Compound, Space group, System, Method, Remark, Result, experiment
Li2NiCuO4, Imma, -, PBE+U, -, net magnetic moment 0.13 μB per atom, -
Al4PAs3, P-4m2, -, PET-MAD-S 1.6 (machine-learned potential), -, formation energy -0.64 eV per atom, -
CdO8W2Zn, "P2, monoclinic", -, DFT-PBEsol, -, mean electron effective mass 1.64 electron masses, -
WO2, P21/c, -, DFT (LDA), -, volume 9.7 Å³ per atom, volume 11.09 Å³/atom (diffraction)
CrMo6N8W, "Pm, monoclinic", -, PET-OMat-S (machine-learned potential), -, lowest optical phonon at the zone centre (negative if imaginary) 88.57 cm⁻¹, -
O4SeV, "P21/c, monoclinic", magnetic ordering: ferromagnetic, DFT (r2SCAN), -, largest spin moment on one atom 0.701 μB, -
Bi2TiWO8, C2, -, PET-MAD-S 1.6 (machine-learned potential), -, lowest optical phonon at the zone centre (negative if imaginary) 62.47 cm⁻¹, -
Au8O3S, "P-42m, tetragonal", "(001) biaxial strain, ε = +1.6%", PW91, -, mean electron effective mass 0.61 electron masses, -
BaGa2O6Zr, "R32, rhombohedral", -, DFT-PBE, doubtful: it includes the strain energy of another functional's geometry, formation energy -2.23 eV per atom, -
ordered ZnS0.5Se0.5, "P-4m2, tetragonal", "(110) biaxial strain, ε = +2.4%", hybrid DFT (HSE06), -, calculated band gap 2.45 eV, -
HfTaSi2, Cmmm, -, PET-OMAD-S (machine-learned potential), -, volume 16.3 Å³ per atom, -
Al2FeLaO6, "R32, rhombohedral", -, DFT-PBE, not the ground state; doubtful, calculated band gap 0.75 eV, -
Mg2STe, P3m1, -, GW (G0W0@PBE), -, calculated smallest direct gap 2.898 eV, -
AlBN2, Pmm2, -, rVV10, -, volume 11.3 Å³ per atom, -
ZrWSi, P-62m, -, TPSS, doubtful: it includes the strain energy of another functional's geometry, formation energy -0.57 eV per atom, -
CoFeNi2, "Pmm2, orthorhombic", "(010) biaxial strain, ε = +1.6%", MEAM (force field), -, volume 11.4 Å³ per atom, -
Ag2AlCu, "Cm, monoclinic", "ordered, space group Cm, 50% unlike pairs", PET-MAD-S 1.6 (machine-learned potential), -, energy relative to the Cm order with 100% unlike pairs 12.58 meV/atom, -
Mo3S5TaTe3, "Pm, monoclinic", uniaxial strain ε = +0.8% along [100], DFT (LDA), -, density of states within about 0.4 eV of the Fermi level 0.309 states/eV per atom, -
NiGaZn2, P4/mmm, +0.5% biaxial strain in the (001) plane, DFT-PBEsol, -, density of states within about 0.2 eV of the Fermi level 0.393 states/eV per atom, -
AlAsIn2P2, "P3m1, trigonal", at 3 GPa, DFT (r2SCAN), -, volume 23.8 Å³ per atom, -
BeZn2S2Se, P3m1, -, DFT-PBEsol, -, volume 18.5 Å³ per atom, -
CdPb3Se6Sn2, "Cmmm, orthorhombic", -, DFT (LDA), -, calculated band gap 0.00 eV, -
BaO6PbZr2, "Amm2, orthorhombic", -, DFT-PBEsol, -, formation energy -2.99 eV per atom, -
As3B2In2P, "Pmm2, orthorhombic", -, DFT-PBEsol, -, volume 19.4 Å³ per atom, -